DFT results

Q: What does mBEEF give for IrO2 (space group Pa-3)?
A: The density of states N(E) averaged over approximately E<sub>F</sub> ± 0.4 eV is 0.625 states/eV per atom.

Task: estimate the optB86b-vdW result for hexagonal ScTiPbN (space group P-6m2, hexagonal).
Answer: density of states N(E) averaged over approximately E<sub>F</sub> ± 0.4 eV 0.582 states/eV per atom

Q: What does r2SCAN meta-GGA give for tetragonal HgPb<sub>3</sub>S<sub>2</sub>SeTe (space group I4mm, tetragonal)?
A: The density of states N(E) averaged over approximately E<sub>F</sub> ± 0.4 eV is 0.180 states/eV per atom.

Q: What does DFT-LDA give for tetragonal TaW<sub>2</sub>Mo<sub>3</sub> (space group I4/mmm, tetragonal)?
A: The density of states N(E) averaged over approximately E<sub>F</sub> ± 0.4 eV is 0.477 states/eV per atom.

Task: estimate the HSE06+D3(BJ) result for orthorhombic elemental phosphorus (space group Immm, orthorhombic) (at a pressure of 4 GPa).
Answer: density of states N(E) averaged over approximately E<sub>F</sub> ± 0.4 eV 0.191 states/eV per atom

Q: What does r2SCAN meta-GGA give for tetragonal Ni<sub>9</sub>Al<sub>2</sub>Si (space group P4/mmm, tetragonal)?
A: The density of states N(E) averaged over approximately E<sub>F</sub> ± 0.4 eV is 0.894 states/eV per atom.

Q: What does GGA-PBEsol give for TiNiSi-type MnCoSi ((001) biaxial strain, ε<sub>∥</sub> = +3%, ε<sub>⊥</sub> = 0)?
A: The density of states N(E) averaged over approximately E<sub>F</sub> ± 0.4 eV is 0.649 states/eV per atom, the spin polarisation of the electronic states near the Fermi level is -25.70 %, the maximum local spin moment is 2.883 μ_B, the strain energy is 22.96 meV per atom and the avg. in-plane stress (+ = tension) is 10.22 GPa.
Measurements on unstrained MnCoSi (Pnma) find an ordered moment of 2.2 μB (for Mn, roughly, in the non-collinear state).

Q: What does HSE06 hybrid DFT give for monoclinic Ag<sub>2</sub>SiTe<sub>3</sub> (space group Cm, monoclinic) (applied [100]–[010] shear of +2.25%)?
A: The density of states N(E) averaged over approximately E<sub>F</sub> ± 0.4 eV is 0.244 states/eV per atom.

Task: estimate the GGA-PBEsol result for monoclinic V<sub>10</sub>Os (space group C2/m, monoclinic).
Answer: density of states N(E) averaged over approximately E<sub>F</sub> ± 0.4 eV 1.276 states/eV per atom, G<sub>Hill</sub> 56.71 GPa, Young's modulus E in the Hill approximation 156.7 GPa, Poisson's ratio (Hill) 0.381, polycrystalline P-wave velocity 6.021 km/s and S-wave velocity of the polycrystalline material 2.638 km/s

Task: estimate the SCAN+rVV10 result for In3Al2GaN5As (space group Cm).
Answer: density of states N(E) averaged over approximately E<sub>F</sub> ± 0.4 eV 0.077 states/eV per atom

Q: What does r2SCAN meta-GGA give for trigonal Co<sub>6</sub>PtGe<sub>4</sub> (space group P3m1, trigonal)?
A: The density of states N(E) averaged over approximately E<sub>F</sub> ± 0.4 eV is 0.659 states/eV per atom, the spin polarisation of the electronic states near the Fermi level is -39.73 % and the maximum local spin moment is 1.917 μ_B.

Q: What does BLYP give for CoAuCuBi3 (space group P-3m1) (-1.6% biaxial strain in the (11-20) plane)?
A: The density of states N(E) averaged over approximately E<sub>F</sub> ± 0.4 eV is 0.699 states/eV per atom.